## Zr<sub>2</sub>Hf<sub>3</sub>N<sub>4</sub> in C2/m, under an applied pressure of 7.5 GPa
r2SCAN results
atomic volume: 12.7 Å³/atom

## PbCdAu<sub>6</sub> in Pmm2
r2SCAN results
atomic volume: 19.4 Å³/atom

## wurtzite InP in P63mc, -0.8% biaxial strain in the (10-10) plane
PBEsol results
atomic volume: 25.1 Å³/atom
lab value: unstrained InP (F-43m): volume 25.27 Å³/atom (diffraction)

## Ta3Ni4 in I4/mmm, +1.6% biaxial strain in the (110) plane
SevenNet-l3i5 (machine-learned potential) results
atomic volume: 14.2 Å³/atom

## MnFe3Ni8 in Fmmm
MEAM (force field) results
atomic volume: 11.4 Å³/atom

## Zn<sub>3</sub>Ag<sub>7</sub> in C2/m, under biaxial strain of -1% in the (001) plane
r2SCAN results
atomic volume: 16.2 Å³/atom

## Co4AuSn5 in P4/mmm
r2SCAN results
atomic volume: 16.9 Å³/atom

## V<sub>2</sub>Nb<sub>5</sub> in I4/mmm
r2SCAN results
atomic volume: 16.7 Å³/atom